Calculated properties

Q: What does HSE06 give for Hg4S2SeTe (space group Amm2)?
A: The cell volume per atom is 29 Å³/atom.

Task: estimate the optB88-vdW result for CdSnP2 chalcopyrite.
Answer: cell volume per atom 27 Å³/atom

Task: estimate the HSE06 result for InGaBAlP4 (space group Pm, No. 6) (ε_[001] = -1.2%, uniaxial).
Answer: cell volume per atom 19 Å³/atom

Task: estimate the r²SCAN+SOC result for Ti2AuB2 (space group Cmmm).
Answer: cell volume per atom 12 Å³/atom

Q: What does r²SCAN give for CsRbHCl (space group R3m, No. 160)?
A: The cell volume per atom is 35 Å³/atom.

Task: estimate the r²SCAN result for MoNbAl6 (space group Cmmm, No. 65).
Answer: cell volume per atom 15 Å³/atom

Q: What does LDA give for CuAgZnSiSe4 (space group I-4, No. 82)?
A: The cell volume per atom is 21 Å³/atom.

Task: estimate the r²SCAN+D3(BJ) result for Cd2SnS2Te (space group P3m1, No. 156).
Answer: cell volume per atom 31 Å³/atom

Task: estimate the PET-OMAD-S (machine-learned potential) result for ordered IrAsSe0.75S0.25 (space group R3, No. 146).
Answer: cell volume per atom 17 Å³/atom

Q: What does Stillinger-Weber (force field) give for ordered Cd0.6Hg0.4S0.8Te0.2 (space group Imm2, No. 44) (at 4 GPa)?
A: The cell volume per atom is 25 Å³/atom.

Q: What does GGA-PBEsol give for Sr3PBr3 (space group Pm-3m, No. 221)?
A: The cell volume per atom is 33 Å³/atom.

Q: What does HSE06 give for ScRh2Si2 (space group Fmmm)?
A: The cell volume per atom is 15 Å³/atom.

Task: estimate the r²SCAN result for PbCO2Cl (space group C2/m) (-1% biaxial strain in the (010) plane).
Answer: cell volume per atom 16 Å³/atom

Q: What does GGA-PBEsol give for Fe6Co3Si2Ge (space group C2/m, No. 12) (remark: doubtful: it relaxed to a cell whose proportions differ from the given one's by over 8%)?
A: The cell volume per atom is 11 Å³/atom.

Task: estimate the r²SCAN result for TaTi3Si2Ge2 (space group Pmmm).
Answer: cell volume per atom 16 Å³/atom

Q: What does PET-OMat-S+D3(BJ) (machine-learned potential) give for BaSr3AsSe2I (space group Pm, No. 6)?
A: The cell volume per atom is 34 Å³/atom.

Task: estimate the OFR2 result for ZrOTe (space group P4/nmm, No. 129).
Answer: cell volume per atom 20 Å³/atom

Q: What does PET-OMat-S (machine-learned potential) give for rock-salt AlAs (space group Fm-3m, No. 225)?
A: The cell volume per atom is 19 Å³/atom.
Experiment gives AlAs (F-43m) a volume of 22.67 Å³/atom (diffraction).

Task: estimate the r²SCAN result for BaMgTe2 (space group Cm, No. 8).
Answer: cell volume per atom 34 Å³/atom

Q: What does LDA give for GeSe (space group P3m1)?
A: The cell volume per atom is 24 Å³/atom.
Measurements on GeSe (Pnma) find a volume of 22.57 Å³/atom (diffraction).

Q: What does PET-OMAD-S (machine-learned potential) give for TlSe-type In0.5Ga0.5Se?
A: The cell volume per atom is 25 Å³/atom.

Task: estimate the GGA-PBEsol result for Ta2WRu (space group Fm-3m, No. 225).
Answer: cell volume per atom 16 Å³/atom

Task: estimate the HSE03+SOC result for LaTi2Zn (space group P4mm).
Answer: cell volume per atom 21 Å³/atom

Q: What does HISS give for CdSc3N (space group Pm-3m, No. 221)?
A: The cell volume per atom is 18 Å³/atom.

Q: What does MACE-MPA-0 (machine-learned potential) give for MgZn3O4 (space group P-43m)?
A: The cell volume per atom is 12 Å³/atom.

Task: estimate the PET-MAD-S 1.6 (machine-learned potential) result for CSi3Ge4 (space group R3m, No. 160).
Answer: cell volume per atom 19 Å³/atom

Task: estimate the HSE06 result for Ta2Co (space group I4/mcm, No. 140).
Answer: cell volume per atom 15 Å³/atom
In experiments on it, the volume is 15.49 Å³/atom (diffraction).

Task: estimate the HISS result for Cu3Au-type VPt3.
Answer: cell volume per atom 15 Å³/atom
As measured, it has a volume of 14.49 Å³/atom (diffraction).

Q: What does r²SCAN+D3(BJ) give for NaH2I (space group Pmmn)?
A: The cell volume per atom is 24 Å³/atom.

Q: What does SevenNet-0 (machine-learned potential) give for NaAgPtBr6 (space group P312)?
A: The cell volume per atom is 30 Å³/atom.

Task: estimate the rVV10 result for Sb2S2Te (space group Cm, No. 8).
Answer: cell volume per atom 28 Å³/atom

Q: What does vdW-DF give for HfMo2O8 (space group P-3m1, No. 164) (-3.6% biaxial strain parallel to (0001))?
A: The cell volume per atom is 17 Å³/atom.